HfSn3S8 in P-3m1, 2D form, 1-layer slab | rev-vdW-DF2 | ionization potential 7.13 eV
Li3Sb in Immm | DFT (PBEsol) | lattice constant a 4.592 Å | lattice constant b 4.593 Å | lattice constant c 6.485 Å | density 3.462 g/cm³ | mean distance to the nearest neighbour 2.811 Å | mean distance from Sb to its 8 nearest neighbours 2.811 Å [measured: Li3Sb (phase not stated): density 3.2 g/cm³ (290 K)]
tetragonal AgO(001) surface, 9.2 Å thick film | LAK (remark: doubtful: it includes the strain energy of another functional's geometry) | surface energy 0.81 J/m²
BiSbTe3, 2D form | PBE+D3(BJ) | ionization potential 5.07 eV
Hf6NiSb2 in P31m, cadmium dopant on an antimony site, 1-in-6 replacement | PET-MAD-S 1.6 (machine-learned potential) | substitution energy 2.03 eV
CaF2-type CoSi2(110) surface, 11.3 Å thick film | PW91 | density of states within about 0.2 eV of the Fermi level 0.465 states/eV per atom
WMoSe4 in C2/m, 2D form, 1-layer slab | PBE+D3(BJ) | ionization potential 5.17 eV
GeSi2(11-20) surface in P-3m1, film thickness: 5.8 Å, termination: H | SCAN | theoretical smallest direct gap 1.706 eV
MgLiP(10-10) surface in P-62m, 11.3 Å thick film | RPBE (remark: doubtful: it includes the strain energy of another functional's geometry) | surface energy 0.79 J/m²
Ga6N5P in P3m1, neutral lithium interstitial, 36-atom host supercell | r2SCAN meta-GGA | density of states within about 0.4 eV of the Fermi level 0.087 states/eV per atom
HfZrS6 in Pm, sheet, 2 layers | PBE0@PBE (remark: doubtful) | electron affinity 4.24 eV
Mg4SnSiO8 in P2/m, neutral silicon-on-magnesium antisite defect (6-fold site), 28-atom host supercell | HSE06@PBE | theoretical widest gap near the Fermi level 3.085 eV | theoretical gap between filled and empty levels 2.080 eV
Al3GaNAs3 in Cm | DFT (PBE) | volume 19.5 Å³ per atom
1T-PdTe2(10-10) surface, 7.0 Å thick film | optB88-vdW (remark: doubtful: it includes the strain energy of another functional's geometry) | surface energy 0.48 J/m²
In2NP(11-20) surface in P3m1, 9.7 Å thick film | HSE03 | electron affinity 4.71 eV
Sr2GaTaO6 in I4/m, fluorine dopant on an oxygen site (4-fold site), 1-in-18 replacement | r2SCAN meta-GGA | net spin moment of the cell 1 μB
NaTlIn2C2 in P-6m2, zinc dopant on a thallium site, 1-in-4 replacement | DFT (PBEsol) | substitution energy 0.97 eV
ZnSiO3 in C2/m | DFT (PBEsol) | shear modulus (Hill average) 63.92 GPa | Young's modulus (Hill average) 171.5 GPa
rutile TiO2(001) surface in P4_2/mnm, 8.8 Å thick film | HSE03 | ionization potential 7.21 eV [measured: ionisation energy 7.36 eV (single crystal, (001) face, photoelectron spectroscopy)]
ZrN, (10-10) thin film, slab thickness of about 8 Å | DFT-LDA | work function 4.36 eV
InGaO3 in R32 | DFT (PBE) | density 6.631 g/cm³ | mean distance to the nearest neighbour 2.057 Å | lattice constant a 5.345 Å | lattice constant c 14.12 Å | mean distance from Ga to its 6 nearest neighbours 2.055 Å
WMoSi4, (100) thin film, film thickness ca. 9 Å, Miller indices {110} in the underlying tetragonal lattice, Nb substitution at the outermost Mo positions | DFT (PBE) | mean distance to the nearest neighbour 2.561 Å | height between the outermost atoms 7.017 Å | distance from a replaced site to the nearest atom of the rest of the film 2.642 Å
Ga2MoO6 in P4_2/mnm, silicon dopant on a gallium site, 1-in-8 replacement | PBEsol0 | theoretical gap between filled and empty levels 1.299 eV | largest spin moment on one atom 0.515 μB
SnSiGe2 in P3m1, aluminum dopant on a silicon site (site 2 of 3), 1-in-9 replacement | DFT (PBEsol) | lattice constant a 4.099 Å | lattice constant c 20.46 Å | mean distance from the doped site to its 4 nearest neighbours 2.516 Å | change in volume per atom 0.196 %
SiO2(010) surface in Pna2_1, 14.1 Å thick film | DFT (PBEsol) | surface energy 2.03 J/m² [measured: SiO2 (phase not stated): mean surface energy 0.307 J/m² (silica)]
Fe3Sn in Fm-3m | DFT (PBEsol) | theoretical band gap 0.00 eV
Ga2Al3As5, (100) thin film, roughly 8 Å in thickness, a {110} face of the cubic parent, outermost arsenic substituted with antimony | DFT (PBEsol) | ionization potential 4.64 eV
GeSi3 in P2/m | DFT (PBE) | energy of formation 0.02 eV per atom
Na2CuP in Cmcm, carbon dopant on a phosphorus site, 1-in-8 replacement | AM05 (remark: doubtful: it includes the strain energy of another functional's geometry) | substitution energy 4.32 eV
Ga3Al2Sb5 in Cm, neutral Ga vacancy (site 2 of 3), 30-atom cell | HSE06 hybrid DFT (remark: doubtful) | net spin moment of the cell 0.000 μB | largest spin moment on one atom 0.000 μB
hexagonal WSi2(11-20) surface in P6_222, 7.6 Å thick film | r²SCAN+rVV10+SOC | surface energy 2.43 J/m²
2H-GaS, 2D form, 3L | PET-OMat-S+D3(BJ) (machine-learned potential) | cleavage energy 0.30 J/m²